According to DFT-LDA, Hg2O (space group No. 224) (at 1.5 GPa) has a cell volume per atom of 21.4 Å³/atom. At the PET-OMat-S (machine-learned potential) level, ZnSiN2 (space group No. 156) shows a cell volume per atom of 10.8 Å³/atom. At the DFT (PBEsol) level, Ni3Au3Sn2 (space group R-3m) shows a cell volume per atom of 15.8 Å³/atom. At the MACE-MPA-0 (machine-learned potential) level, Pb5Se2Te3 (space group No. 12) (+1% biaxial strain in the (001) plane) shows a cell volume per atom of 33.8 Å³/atom. According to PET-MAD-S 1.6 (machine-learned potential), Li2MgSb (space group No. 194) has a cell volume per atom of 21.7 Å³/atom. According to DFT (r2SCAN), tetragonal Pt2Si has a cell volume per atom of 15.5 Å³/atom. Measurements on Pt2Si (I4/mmm) find a volume of 15.49 Å³/atom (diffraction). At the PET-OMAD-S (machine-learned potential) level, Hf3Zr2C2N3 (space group No. 160) (-1.6% biaxial strain in the (0001) plane) shows a cell volume per atom of 11.7 Å³/atom. According to DFT (PBEsol), AuScSn2O6 (space group No. 25) (at 5 GPa) has a cell volume per atom of 12.8 Å³/atom. At the DFT (PBEsol) level, La2AgCuAs4 (space group No. 115) shows a cell volume per atom of 21.4 Å³/atom. According to MACE-MPA-0 (machine-learned potential), Li2NbBiO6 (space group No. 146) (+1.5% biaxial strain in the (0001) plane) has a cell volume per atom of 12.7 Å³/atom. At the PET-OMAD-S (machine-learned potential) level, KZnSb (space group P63mc) shows a cell volume per atom of 34.2 Å³/atom. As measured, KZnSb (P63/mmc) has a volume of 31.24 Å³/atom (diffraction). According to DFT (PBEsol), ZrSi2O6 (space group No. 21) (at 2 GPa) has a cell volume per atom of 16.8 Å³/atom. At the DFT-LDA level, CsRb (space group No. 123) (+1% biaxial strain in the (100) plane) shows a cell volume per atom of 90.8 Å³/atom. According to DFT (PBEsol), Rb4CdAsP (space group No. 160) has a cell volume per atom of 40.4 Å³/atom. At the DFT (PBEsol) level, MnFePtNi (space group No. 47) (-0.8% biaxial strain in the (001) plane) shows a cell volume per atom of 12.2 Å³/atom. At the PET-OMAD-S (machine-learned potential) level, SiGe (space group No. 45) shows a cell volume per atom of 19.3 Å³/atom.